First-principles data

We ran r2SCAN+SOC on a neutral germanium-on-silicon antisite defect in LaRu2GeSi (I4mm, No. 107) (25-atom supercell, referenced to the pure elements) (remark: doubtful: it includes the strain energy of another functional's geometry) and found that its formation energy is 0.53 eV.
We ran HSE06 hybrid DFT on a neutral O vacancy (6-fold site) in Ca6InO8 (Fm-3m) (30-atom cell, from the pure elements) (remark: doubtful: it includes the strain energy of another functional's geometry) and found that its formation energy is 1.53 eV.
When inverse spinel magnesium orthotitanate (Imma, No. 74) is calculated with B3LYP, the calculated widest gap near the Fermi level is 4.619 eV and the calculated gap between filled and empty levels is 4.619 eV.
We ran r2SCAN meta-GGA on VNi14Ga (P4/mmm, No. 123) (remark: doubtful) and found that its lattice constant a is 4.962 Å and its lattice constant c is 6.990 Å.
When Sc3Al3SiN5 (Cm, No. 8) (mid pair) is calculated with PET-OMAD-S+D3(BJ) (machine-learned potential) (remark: doubtful: the cells may differ in a second way, such as a distortion that only some of them made, so their differences needn't come from the stated change), the interaction energy of the pair (negative for attraction) is -3.362 eV.
We ran HSE06 hybrid DFT on a neutral H interstitial in InGaN2 (Pc) (32-atom cell) and found that its calculated widest gap near the Fermi level is 1.460 eV and its calculated gap between filled and empty levels is 0.000 eV. Measurements on In0.5Ga0.5N (alloy, wurtzite, P63mc) find a band gap of 1.75 eV (film, 295 K, optical absorption).
We ran r2SCAN+rVV10 on Rh4CoAl5 (P4/mmm, No. 123) and found that its net magnetic moment is 0.05 μB/atom.
We ran LAK on a neutral indium vacancy defect in KInH (R-3m, No. 166) (24-site supercell) (remark: doubtful: the moment doesn't fit the electron count, so bands are partly filled on this k-mesh) and found that its net spin moment of the cell is 0.815 μB and its largest spin moment on one atom is 0.055 μB.
We ran GGA-PBEsol on K4BeP2 (R-3m) and found that its formation energy is -0.37 eV/atom.
When silicon on the aluminum site (site 2 of 3) in La2PtPd3Al4 (P-4m2, No. 115) (1 out of 16) is calculated with GGA-PBEsol, the substitution energy is -0.26 eV.
We ran MS-B86bl on CeY2In3 (P4/mmm, No. 123) and found that its density of states within about 0.4 eV of the Fermi level is 1.184 states/eV per atom, its spin polarisation near the Fermi level is 39.59 % and its largest spin moment on one atom is 1.022 μB.
We ran r2SCAN meta-GGA on the (11-20) Hg2ZnSTe2 surface (P3m1, No. 156) (film thickness 8.7 Å) and found that its calculated band gap is 1.23 eV.
We ran GGA-PBEsol on the (110) TiW8 surface (I4/mmm, No. 139) (film thickness 6.7 Å) and found that its surface energy is 3.63 J/m2.
When the (100) YTaGe surface (P4/nmm, No. 129) (film thickness 6.0 Å) is calculated with r2SCAN meta-GGA, the mean distance to the nearest neighbour is 2.815 Å, the distance between the film's outermost nuclei is 4.199 Å and the shortest distance between two atoms is 2.738 Å.
We ran DFT-LDA on SrRuO3 (R-3m) and found that its density of states within about 0.4 eV of the Fermi level is 0.604 states/eV per atom.
When MnCo2 (Cmcm, No. 63) is calculated with MACE-MPA-0 (machine-learned potential), the volume is 10.9 Å³/atom.
When ZrWTa2C4 (P-1) is calculated with HSE06 hybrid DFT, the density of states within about 0.4 eV of the Fermi level is 0.293 states/eV per atom.
When Y2C3N6 (C2/m, No. 12) is calculated with r2SCAN meta-GGA, the shear modulus (Hill average) is 46.42 GPa, the Young's modulus (Hill average) is 122.0 GPa and the Poisson's ratio (Hill average) is 0.314.
When chlorine on the nitrogen site (next to 3 Hf and 3 Zr) in Hf3Zr4TiN8 (R-3m, No. 166) (1 out of 16) is calculated with r2SCAN meta-GGA, the lattice constant a is 6.452 Å, the lattice constant c is 15.94 Å, the mean distance from the doped site to its 6 nearest neighbours is 2.502 Å and the change in volume per atom is 3.220 %.
We ran HSE06 hybrid DFT on tellurium on the bromine site (site 2 of 3) in La4AuBr5 (C2/m, No. 12) (1 out of 15) and found that its density of states within about 0.4 eV of the Fermi level is 0.335 states/eV per atom.
We ran HSE06 hybrid DFT on In2Ga3P5 (C2, No. 5) and found that its calculated widest gap near the Fermi level is 2.120 eV and its calculated gap between filled and empty levels is 2.120 eV. Experiment gives Ga0.6In0.4P (alloy, F-43m) an optical gap of 1.85 eV (continuous film 3-3.5 nm thick on GaP(111), ion-implanted and annealed, light absorption edge extrapolation).
We ran N12 on InAl3As2Sb2 (Cm, No. 8) and found that its transverse speed of sound in a polycrystal is 2.618 km/s and its elastic Debye temperature is 290.4 K.
When Mg2La (P63/mmc, No. 194) is calculated with DFT-LDA, the density of states within about 0.4 eV of the Fermi level is 1.094 states/eV per atom.
We ran r2SCAN+rVV10 on phosphorus on the arsenic site (site 3 of 5) in In4Al4As5Sb3 (Cm, No. 8) (1 out of 10) (remark: doubtful: it includes the strain energy of another functional's geometry) and found that its substitution energy is -0.02 eV.